According to PET-MAD-S 1.6 (machine-learned potential), ZnO (-2.4% biaxial strain in the (0001) plane) has a volume per atom of 11.5 A^3/atom. Measurements on unstrained ZnO (P63mc) find a volume of 11.80 Å³/atom (diffraction).

According to PET-OMat-S (machine-learned potential), AlBNAs [R3m, rhombohedral] (at 4 GPa) has a volume per atom of 12.3 A^3/atom.

According to PBE, Hf2ZrB6 [R-3m, rhombohedral] has a volume per atom of 10.1 A^3/atom.

According to PBE, L12 ScAl3 [Pm-3m, cubic] (+2.4% biaxial strain in the (111) plane) has a volume per atom of 17.9 A^3/atom.

According to PBE, ordered In0.5Al0.5N [R-3m, rhombohedral] (+1% biaxial strain in the (0001) plane) has a volume per atom of 11.0 A^3/atom.

At the PET-OMAD-S+D3(BJ) (machine-learned potential) level, wurtzite GeC (at 4.5 GPa) shows a volume per atom of 11.4 A^3/atom.

According to Tersoff (force field), 3C-SiC [F-43m] (-0.5% biaxial strain in the (001) plane) has a volume per atom of 10.3 A^3/atom. Experiment gives unstrained SiC (F-43m) a volume of 10.35 Å³/atom (diffraction).

At the PBE level, body-centered cubic Li (started as bcc) shows a volume per atom of 20.3 A^3/atom. Measurements on it find a volume of 21.61 Å³/atom (293 K, diffraction).

According to SevenNet-l3i5 (machine-learned potential), ordered Ge0.75Si0.25 [P-4m2, tetragonal] (+1.5% uniaxial strain along [001]) has a volume per atom of 22.9 A^3/atom.

At the r2SCAN level, Hf2Ge [I4/mcm, tetragonal] (+2.4% biaxial strain in the (001) plane) shows a volume per atom of 19.9 A^3/atom.

According to PBE, tetragonal SrC2 [I4/mmm, tetragonal] has a volume per atom of 19.3 A^3/atom. As measured, it has a volume of 19.09 Å³/atom (diffraction).

According to PET-OMAD-S (machine-learned potential), NaHF2 [I4/mcm, tetragonal] has a volume per atom of 9.9 A^3/atom. When NaHF2 (R-3m) is measured, the volume is 11.98 Å³/atom (diffraction).

At the LDA level, HfTiH4 [P4/mmm] shows a volume per atom of 7.6 A^3/atom.

At the PBEsol level, marcasite-type RuAs2 (-1.5% biaxial strain in the (100) plane) shows a volume per atom of 16.2 A^3/atom. Experimentally, unstrained RuAs2 (Pnnm) has a volume of 16.61 Å³/atom (diffraction).

At the AM05 level, ordered Si0.5Sn0.5 [P63mc, hexagonal] (+0.75% biaxial strain in the (0001) plane) shows a volume per atom of 27.3 A^3/atom.

According to LDA, NbCu2Ir [P4/mmm] has a volume per atom of 13.3 A^3/atom.

According to PET-OMat-S (machine-learned potential), zinc-blende BAs (+1% biaxial strain in the (001) plane) has a volume per atom of 14.2 A^3/atom. Experimentally, unstrained BAs (F-43m) has a volume of 13.63 Å³/atom (diffraction).

At the r2SCAN level, fluorite-type PtAl2 (+2.4% biaxial strain in the (110) plane) shows a volume per atom of 17.4 A^3/atom. When unstrained PtAl2 (Fm-3m) is measured, the volume is 17.20 Å³/atom (diffraction).

At the r2SCAN level, YAl2 [Fd-3m, cubic] shows a volume per atom of 20.2 A^3/atom.

According to r2SCAN+D3(BJ), CaGaO [P4/nmm, tetragonal] has a volume per atom of 15.8 A^3/atom.

At the PBEsol level, HfTaTi2N4 [I-4m2] shows a volume per atom of 10.2 A^3/atom.

According to PET-OMAD-S (machine-learned potential), Li4Zn4As3P [P-43m, cubic] has a volume per atom of 16.5 A^3/atom.

At the PBEsol level, delta-Al3Ni2 (at 6 GPa) shows a volume per atom of 13.0 A^3/atom.

According to PBE, 1T-PdTe2 (+2.4% biaxial strain in the (0001) plane) has a volume per atom of 26.5 A^3/atom. Experimentally, unstrained PdTe2 (P-3m1) has a volume of 23.90 Å³/atom (113 K, diffraction).

At the PW91 level, WTa3 [P4/mmm, tetragonal] shows a volume per atom of 17.7 A^3/atom.

At the vdW-DF-C09 level, Pt2Al3 [P-3m1, trigonal] (-1.5% biaxial strain in the (0001) plane) shows a volume per atom of 15.9 A^3/atom.

According to MACE-MPA-0 (machine-learned potential), Ge has a volume per atom of 23.4 A^3/atom. Experimentally, it has a volume of 22.64 Å³/atom (298 K, diffraction).

At the PET-OMat-S (machine-learned potential) level, cubic KCaF3 shows a volume per atom of 18.0 A^3/atom.

At the PBEsol level, hexagonal HfB2 (at 2.5 GPa) shows a volume per atom of 9.7 A^3/atom. Experimentally, HfB2 (P6/mmm) at ambient pressure has a volume of 9.90 Å³/atom (diffraction).

According to PET-OMat-S (machine-learned potential), TiTaW2 [P4/mmm, tetragonal] has a volume per atom of 16.6 A^3/atom.

At the MACE-MPA-0 (machine-learned potential) level, ZnGeN2 [R-3m] (+0.5% biaxial strain in the (0001) plane) shows a volume per atom of 10.2 A^3/atom. As measured, unstrained ZnGeN2 (Pna21) has a volume of 11.40 Å³/atom (diffraction).

At the r2SCAN+D3(BJ) level, LiMgN [F-43m] shows a volume per atom of 10.0 A^3/atom.